* B1 CHf, (001)-oriented surface, 11.5 Å film: DFT-PBE DOS within ~0.2 eV of E_F 0.142 states/eV per atom
* hcp Tl, (11-20)-oriented surface, 10.3 Å film: DFT-PBEsol (remark: doubtful) DOS within ~0.2 eV of E_F 0.550 states/eV per atom
* hydrophilite (CaCl2), tellurium-on-chlorine substitution, 1 in 16: rSCAN (remark: doubtful: it includes the strain energy of another functional's geometry) ΔE_sub 3.6 eV
* Pt3Cd (Pm-3m), Ga substituting for Cd, 1 in 8: DFT-PBEsol DOS within ~0.4 eV of E_F 0.796 states/eV per atom
* wurtzite CdTe: MACE-MPA-0 (machine-learned potential) atomic volume 37 A^3/atom [lab value: CdTe (F-43m): volume 34.01 Å³/atom (diffraction)]
* trigonal SSeSn (P-3m1), iodine-on-selenium substitution, 1 in 8: PBE+D3 theoretical widest DOS gap near the Fermi level E_F 0.724 eV, theoretical E_LUMO − E_HOMO 0.000 eV [lab value: SSeSn (alloy, P-3m1): band gap 1.59 eV (nanostructure, diffuse reflectance)]
* CaF2 (Pnma), (010) surface, 8.9 Å film: HSE06@PBE E_vac − E_VBM 9.5 eV [lab value: CaF2 (Fm-3m): ionisation energy 11.96 eV (printed as work function, counted from valence band top)]
* ordered W0.5Mo0.5Te0.5S1.5, 2D slab: DFT-PBEsol (remark: doubtful) E_vac − E_VBM 4.8 eV
* orthorhombic CCo2Se (Pmn21): PW91 DOS within ~0.2 eV of E_F 0.686 states/eV per atom
* rhombohedral ordered Al0.5Ga1.5O3 (R3): DFT-PBEsol lattice parameter a 4.949 Å, unit-cell parameter c 13.34 Å, D_calc 5.846 g/cm3, mean nearest-neighbour (NN) spacing 1.908 Å, average nearest-neighbor distance around Ga (CN = 6) 2.005 Å
* Sc2Ni2Sn (P4/mbm): DFT (LDA) DOS within ~0.2 eV of E_F 0.654 states/eV per atom
* cubic ordered Ba0.5Sr0.5ZrO3 (Fm-3m): MACE-MPA-0 (machine-learned potential) atomic volume 15 A^3/atom